{"compound": "TaV2MoO6", "space_group": "R3", "system": "+0.8% biaxial strain in the (0001) plane", "method": "LDA", "calculated bandgap [eV]": 0.00}
{"compound": "L21 HfCo₂Ga", "method": "LDA", "electronic density of states near the Fermi level (within about 0.4 eV) [states/eV per atom]": 0.759, "highest spin moment of any atom [μ_B]": 0.000}
{"compound": "Pb3Si3N8", "space_group": "P-6", "system": "+1.6% biaxial strain in the (0001) plane, other dimensions held", "method": "PBEsol0", "calculated bandgap [eV]": 1.75}
{"compound": "hexagonal CaAgAs", "space_group": "No. 189", "method": "r2SCAN", "Voigt–Reuss–Hill shear modulus [GPa]": 40.49, "Hill-averaged Young's modulus [GPa]": 101.0, "total-energy difference E − E_P63mc [meV atom⁻¹]": -38.39, "isotropic Poisson ratio (VRH)": 0.248, "vL (polycrystal) [km/s]": 4.580, "polycrystalline shear wave velocity [km/s]": 2.652}
{"compound": "hexagonal Cd₃S₂Se", "space_group": "No. 186", "system": "under 2 GPa pressure", "method": "GW (G₀W₀@r²SCAN)", "calculated min. direct gap [eV]": 1.931, "median photon energy of the optical transitions [eV]": 6.727}
{"compound": "monoclinic BaSrHfS₄", "space_group": "No. 11", "method": "PBEsol0", "calculated bandgap [eV]": 4.06}
{"compound": "NiAs-type MgTe", "space_group": "No. 194", "system": "+1% uniaxial strain parallel to [11̄00]", "method": "HSE06", "CBM effective mass [mₑ]": 0.27}
{"compound": "monoclinic Zn₄AtI₇", "space_group": "No. 8", "method": "r²SCAN+rVV10", "calculated bandgap [eV]": 1.85}
{"compound": "C6H6ClNO", "space_group": "P21", "method": "rVV10", "d_avg (Cl site to first-shell neighbours) [Å]": 1.751}
{"compound": "high-pressure clinoenstatite (MgSiO₃)", "space_group": "No. 15", "method": "TASK", "CBM effective mass [mₑ]": 0.46}
{"compound": "trigonal Cu₂TiN₂", "space_group": "No. 164", "method": "PBEsol", "incompressibility [GPa]": 199}
{"compound": "triclinic Ti₈FeCo₃In₄", "space_group": "No. 1", "system": "under 8 GPa pressure", "method": "PET-OMAD-S (machine-learned potential)", "volume per atom [Å³ per atom]": 15.2}
{"compound": "cubic CdO", "space_group": "No. 225", "system": "ε_biax = -0.8% in the (001) plane", "method": "PET-OMat-S (machine-learned potential)", "E_strain [meV atom⁻¹]": 0.990, "mean in-plane stress σ∥ (positive = tensile) [GPa]": -1.433}
{"compound": "orthorhombic Au₂GaBSe₄", "space_group": "No. 40", "method": "r2SCAN", "calculated bandgap [eV]": 0.00}
{"compound": "2H delafossite CuAlO₂", "method": "LDA", "volume per atom [Å³ per atom]": 9.7, "experiment": "volume 9.99 Å³/atom (diffraction)"}
{"compound": "tetragonal Cu₂SiS₄", "space_group": "No. 121", "method": "HSE06", "electronic density of states near the Fermi level (within about 0.2 eV) [states/eV per atom]": 0.615}
{"compound": "tetragonal VNbO₄", "space_group": "No. 119", "method": "PBEsol", "volume per atom [Å³ per atom]": 12.0}
{"compound": "orthorhombic ordered W₀.₅Mo₀.₅S₂", "space_group": "No. 38", "method": "r²SCAN+rVV10", "volume per atom [Å³ per atom]": 18.4}
{"compound": "Mg2Zn3O5", "space_group": "Imm2", "system": "-4.5% biaxial strain in the (001) plane", "method": "MACE-MPA-0 (machine-learned potential)", "E_strain [meV atom⁻¹]": 18.62, "mean in-plane stress σ∥ (positive = tensile) [GPa]": -5.568}
{"compound": "tetragonal Ti₃Mo₅", "space_group": "No. 123", "method": "PET-MAD-S 1.6 (machine-learned potential)", "Voigt–Reuss–Hill shear modulus [GPa]": 55.10, "Hill-averaged Young's modulus [GPa]": 148.1, "total-energy difference E − E_Cmmm [meV atom⁻¹]": -46.67, "isotropic Poisson ratio (VRH)": 0.344, "vL (polycrystal) [km/s]": 5.343, "polycrystalline shear wave velocity [km/s]": 2.608}
{"compound": "tetragonal AgCu₂AsSe₄", "space_group": "No. 111", "method": "HSE06", "calculated bandgap [eV]": 0.00}
{"compound": "Nb3Co4Al", "space_group": "P4/mmm", "method": "MACE-MPA-0 (machine-learned potential)", "elastic tensor component C44 [GPa]": 81.37, "isotropic Poisson ratio (VRH)": 0.342, "vL (polycrystal) [km/s]": 6.074, "polycrystalline shear wave velocity [km/s]": 2.974, "θD from the mean sound velocity [K]": 415.6}
{"compound": "monoclinic Pd₂AlSn", "space_group": "No. 14", "method": "r2SCAN", "electronic density of states near the Fermi level (within about 0.4 eV) [states/eV per atom]": 0.267}
{"compound": "orthorhombic Ca₃ScNP₂", "space_group": "No. 71", "method": "r2SCAN", "CBM effective mass [mₑ]": 0.28}
{"compound": "C12H16Cl2AuN4O2", "space_group": "P-1", "system": "-1.6% biaxial strain in the (001) plane", "method": "r²SCAN+D3(BJ)", "volume per atom [Å³ per atom]": 9.8}
{"compound": "triclinic C₂₂H₁₄", "space_group": "No. 2", "method": "LDA", "calculated min. direct gap [eV]": 0.724, "experiment": "optical gap 1.84 eV (single crystal, 20 K, transmission EELS)"}
{"compound": "SiC", "space_group": "P3m1", "method": "r²SCAN-L", "calculated bandgap [eV]": 2.04, "experiment": "SiC (hexagonal, P63mc): band gap 3.0 eV (293 K)"}
{"compound": "rhombohedral Li₂AgAsI₆", "space_group": "No. 148", "method": "MACE-MPA-0 (machine-learned potential)", "elastic tensor component C44 [GPa]": 4.25, "isotropic Poisson ratio (VRH)": 0.319, "vL (polycrystal) [km/s]": 2.306, "polycrystalline shear wave velocity [km/s]": 1.190, "θD from the mean sound velocity [K]": 123.3}
{"compound": "triclinic BaSrY₂O₅", "space_group": "No. 1", "method": "r2SCAN", "volume per atom [Å³ per atom]": 16.8}
{"compound": "MgMoN2", "space_group": "P63/mmc", "method": "MS2", "formation energy [eV/atom]": -0.98}
{"compound": "tetragonal LuBiO₄", "space_group": "No. 141", "method": "PBEsol+U", "volume per atom [Å³ per atom]": 15.1}
{"compound": "Mg2SeTe", "space_group": "Cm", "system": "Cm order", "method": "PBEsol", "CBM effective mass [mₑ]": 0.19}